DFT results

compound & symmetry & system & functional & remark & result & lab value \\
\hline
Ta4WTe10 & Cm & neutral Ta vacancy (site 4 of 4), 45-atom cell, from the pure elements & rev-vdW-DF2 & doubtful: it includes the strain energy of another functional's geometry & formation enthalpy 2.59 eV & - \\
HfZrTi2S8 & C2/m & sheet, 2 layers & r2SCAN & - & harmonic average of the effective mass of holes over crystal directions 0.220 mₑ & - \\
(0001)-oriented hexagonal samarium oxide surface & P$\bar{3}$m1, trigonal & t$_{film}$ = 11.5 Å & PBEsol & - & WF 4.68 eV & Sm2O3 (phase not stated): work function 3.32 eV (apparent (Richardson) work function, pulsed emission, thermionic emission) \\
Bi$_{10}$Se$_{3}$ & R$\bar{3}$m, rhombohedral & P substituting for Se (3-fold site), sublattice concentration 1/12 & rVV10 & - & calculated energy gap between occupied and unoccupied states 0.000 eV & - \\
YCuAl$_{2}$ & C2/m, monoclinic & neutral missing Al atom, 36-atom cell, chemical potentials of the pure elements & PBEsol & - & formation enthalpy 2.13 eV & - \\
Cu$_{2}$In$_{3}$ & P$\bar{3}$m1, trigonal & Sn substituting for In (11-fold site), sublattice concentration 1/18 & PBEsol & - & average DOS within approximately ±0.4 eV of the Fermi level 0.344 states/eV per atom & - \\
Co2WSi2 & I4/mmm & (100) surface, 3.5 Å film & PBEsol & - & average DOS within approximately ±0.2 eV of the Fermi level 1.037 states/eV per atom; degree of spin polarisation around E$_{F}$ 3.59 %; maximum local spin moment 0.654 Bohr magnetons & - \\
(110)-oriented MgScAu$_{2}$ surface & Fm$\bar{3}$m, cubic & t$_{film}$ = 11.7 Å & HSE12s & doubtful & average DOS within approximately ±0.2 eV of the Fermi level 0.452 states/eV per atom & - \\
In$_{5}$GaAs$_{2}$Sb$_{4}$ & Pm, monoclinic & neutral As antisite on the Sb site (site 1 of 4), 24-atom host supercell & PBEsol & - & average DOS within approximately ±0.4 eV of the Fermi level 0.499 states/eV per atom & - \\
Ti$_{6}$C$_{5}$O & C2/m, monoclinic & neutral missing Ti atom (site 2 of 2), 36-atom cell, chemical potentials of the pure elements & optPBE-vdW & doubtful: it includes the strain energy of another functional's geometry & formation enthalpy 6.33 eV & - \\
Fe3Sn & P63/mmc & - & r2SCAN & - & average DOS within approximately ±0.4 eV of the Fermi level 0.517 states/eV per atom; degree of spin polarisation around E$_{F}$ -25.86 %; maximum local spin moment 2.599 Bohr magnetons & ordered moment 2.2 μB (for Fe, saturation magnetisation) \\
Sc$_{2}$PbZrO$_{6}$ & Pmn2$_{1}$, orthorhombic & neutral missing Pb atom, 40-atom cell, chemical potentials of the pure elements & BEEF-vdW & doubtful: it includes the strain energy of another functional's geometry & formation enthalpy 2.92 eV & - \\
La$_{2}$Ni$_{2}$GeSi & P$\bar{6}$m2, hexagonal & Pt substituting for Ni (next to 3 Ge), sublattice concentration 1/8 & PBEsol & - & energy of substitution -0.96 eV & - \\
BeCd$_{4}$Te$_{5}$ & Imm2, orthorhombic & - & HSE06 & - & calculated largest eigenvalue gap in the neighborhood of the Fermi level 1.806 eV; calculated energy gap between occupied and unoccupied states 1.806 eV & - \\
TiVO$_{4}$ & P2$_{1}$/m, monoclinic & P substituting for O (site 4 of 4), sublattice concentration 1/16 & HSE06 & doubtful & calculated largest eigenvalue gap in the neighborhood of the Fermi level 2.087 eV & - \\
(100) Rb2RuCl5Br surface & I4mm & 7.0 Å thick film & r2SCAN & - & calculated E$_{gap}$ 0.39 eV & - \\